* GaAl2PAs2 in P3m1: PBE+D3(BJ) (remark: doubtful: it includes the strain energy of another functional's geometry) formation enthalpy -0.43 eV per atom
* AlIn2Ga3As6 (aluminum indium gallium arsenide) in P31m: r²SCAN formation enthalpy -0.44 eV per atom
* MgOsO3 (magnesium osmium oxide) in R-3c: MACE-MPA-0 (machine-learned potential) formation enthalpy -1.60 eV per atom
* CsCl-type ScAg: MACE-MPA-0 (machine-learned potential) formation enthalpy -0.29 eV per atom; vs experimental value: formation enthalpy -52.5 kJ/mol
* Pt-Ni-Cu-Al compound PtNiCuAl2 in P3m1: PBE (remark: doubtful: it includes the strain energy of another functional's geometry) formation enthalpy -0.47 eV per atom
* Sc3TiN4 in Pm-3m: rSCAN (remark: doubtful: it includes the strain energy of another functional's geometry) formation enthalpy -2.14 eV per atom
* Sn2Ge2Te3Se in Cm: MACE-MPA-0 (machine-learned potential) formation enthalpy -0.23 eV per atom
* Sn5Si3 in P-43m: PBE formation enthalpy 0.14 eV per atom
* ordered Sn0.25Si0.125Ge0.625 in P3m1: PW91 (remark: doubtful: it includes the strain energy of another functional's geometry) formation enthalpy 0.08 eV per atom
* Nb3BC in Pmc21: PBEsol formation enthalpy -0.50 eV per atom
* Ti2WSi6 (titanium tungsten silicide) in C222: PET-OMAD-S (machine-learned potential) formation enthalpy -0.59 eV per atom
* ordered In0.5Ga0.5N in R-3m: PET-MAD-S 1.6 (machine-learned potential) formation enthalpy -0.02 eV per atom
* Lu2Si2O7 in C2/m: PBEsol formation enthalpy -3.30 eV per atom
* Si3Ge3N8 in Pm: PET-OMat-S (machine-learned potential) formation enthalpy -0.62 eV per atom
* wakefieldite (YVO4): LDA formation enthalpy -3.33 eV per atom
* LaYO3 (lanthanum yttrium oxide) in P21/m: LDA formation enthalpy -3.83 eV per atom
* ordered PtGe0.5Si0.5 in P21/c: PBEsol formation enthalpy -0.61 eV per atom
* ordered AlSb0.5As0.5 in P-4m2: PET-OMat-S (machine-learned potential) formation enthalpy -0.28 eV per atom
* Ti3IrSi4 (titanium iridium silicide) in Pm: PBE (remark: doubtful: it includes the strain energy of another functional's geometry) formation enthalpy -0.64 eV per atom
* Na4Mg2Se3S in Fmm2: PBEsol+D3(BJ) formation enthalpy -1.12 eV per atom
* K4ZnCSe in R3m: r²SCAN+SOC (remark: doubtful: it includes the strain energy of another functional's geometry) formation enthalpy -0.10 eV per atom
* RhB in P63/mmc: PBEsol formation enthalpy -0.40 eV per atom
* WRuO4 in Cmmm: PBEsol formation enthalpy -1.62 eV per atom
* MgTiO3 (magnesium titanium oxide) in C2/m: PBE formation enthalpy -2.94 eV per atom; vs experimental value: MgTiO3 (geikelite, R-3): formation enthalpy -1572.8 kJ/mol (298.15 K)
* Li4H8O4Br3Cl in Pm: MACE-MPA-0 (machine-learned potential) formation enthalpy -1.43 eV per atom
* MgCdZn2SeTe3 in Pm: WC formation enthalpy -0.49 eV per atom
* HfTiSi2O8 in Imm2: SevenNet-l3i5 (machine-learned potential) formation enthalpy -2.82 eV per atom
* B6N3Sb2P in P31m: PET-OMAD-S (machine-learned potential) formation enthalpy 0.35 eV per atom
* CdFeBr4 (cadmium iron bromide) in C2/m, 2D slab, 1 ML: rVV10 formation enthalpy -0.80 eV per atom
* MoSeTe in P63mc: PET-OMat-S (machine-learned potential) (remark: doubtful: it includes the strain energy of another functional's geometry) formation enthalpy -0.45 eV per atom
* InAs in Pa-3: MACE-MPA-0 (machine-learned potential) formation enthalpy -0.14 eV per atom; vs experimental value: InAs (F-43m): formation enthalpy -58.6 kJ/mol (298 K)
* GeBi2Te4 in R3m, sheet, 1 layer: rSCAN (remark: doubtful: it includes the strain energy of another functional's geometry) formation enthalpy -0.17 eV per atom